DFT results

r²SCAN predicts that a Bi-on-Te substitution (Bi_Te) (next to 1 Be and 3 Hg) in BeHg₃Te₄ (Amm2) (1 in 16) has a cell parameter a of 4.467 angstrom, a lattice parameter b of 8.932 angstrom, a c-axis length of 12.84 angstrom, an average distance from the dopant site to its 4 nearest neighbors of 2.762 angstrom and a change in average atomic volume of 0.104 %. r²SCAN predicts that a P-on-S substitution (P_S) in LiHg₂TlS₄ (I4̄2m) (1 in 16) has a cell parameter a of 5.794 angstrom, a c-axis length of 11.82 angstrom, an average distance from the dopant site to its 4 nearest neighbors of 2.491 angstrom and a change in average atomic volume of -0.315 %. HSE gives Cu₂CdGeSeTe₃ (Cm) a cell parameter a of 8.601 angstrom, a lattice parameter b of 8.646 angstrom, a c-axis length of 7.251 angstrom, a mass per unit volume of 5.861 g/cm^3, a mean NN distance of 2.525 angstrom and an average distance from Se to its 4 nearest neighbors of 2.502 angstrom. r2SCAN+D3(BJ) gives a Br-on-S substitution (Br_S) (site 2 of 7) in Ta₃WS₇Se (Cm) (1 in 21) a cell parameter a of 5.720 angstrom, a lattice parameter b of 3.302 angstrom, a c-axis length of 24.78 angstrom, an average distance from the dopant site to its 3 nearest neighbors of 2.656 angstrom and a change in average atomic volume of 0.767 %. r²SCAN predicts that Y₃N₂ (R3̄m) has a cell parameter a of 3.488 angstrom and a c-axis length of 26.37 angstrom. GGA-PBEsol gives a Ti-on-Eu substitution (Ti_Eu) in monoclinic europium orthoniobate (1 in 4) a cell parameter a of 7.184 angstrom, a lattice parameter b of 10.94 angstrom, a c-axis length of 5.103 angstrom, an average distance from the dopant site to its 8 nearest neighbors of 2.133 angstrom and a change in average atomic volume of -4.776 %. r²SCAN gives Hf₂GaN (R3m) a cell parameter a of 3.192 angstrom, a c-axis length of 20.98 angstrom, a mass per unit volume of 11.86 g/cm^3, a mean NN distance of 2.395 angstrom and a smallest interatomic separation of 2.221 angstrom. r²SCAN predicts that a Zn-on-In substitution (Zn_In) (12-fold site) in YAgIn₅ (P4/mmm) (1 in 20) has a cell parameter a of 4.805 angstrom, a c-axis length of 7.346 angstrom, an average distance from the dopant site to its 12 nearest neighbors of 3.209 angstrom and a change in average atomic volume of -1.479 %. r²SCAN predicts that a Pb-on-In substitution (Pb_In) in In₂S₂Se (C2/c) (1 in 12) has a cell parameter a of 11.71 angstrom, a lattice parameter b of 6.738 angstrom, a c-axis length of 7.291 angstrom, an average distance from the dopant site to its 6 nearest neighbors of 2.829 angstrom and a change in average atomic volume of 1.810 %. r²SCAN gives Ag substituting for Ta in Ba4Ta2O9 (P63/m) (1 in 4) a cell parameter a of 6.058 angstrom, a c-axis length of 16.54 angstrom, an average distance from the dopant site to its 3 nearest neighbors of 1.962 angstrom and a change in average atomic volume of -1.153 %. r²SCAN predicts that B2 ruthenium aluminide (Pm3̄m) has a cell parameter a of 2.983 angstrom, a mass per unit volume of 8.013 g/cm^3, a mean NN distance of 2.583 angstrom and an average distance from Ru to its 8 nearest neighbors of 2.583 angstrom. As measured, RuAl (Pm-3m) has a = 2.992 Å (quoted from Fleischer et al.) and a density of 7.87 g/cm³ (CsCl type (B2), theoretical density). HSE predicts that BeCu₂SiS₄ (I4̄2m) has a cell parameter a of 4.998 angstrom and a c-axis length of 10.77 angstrom.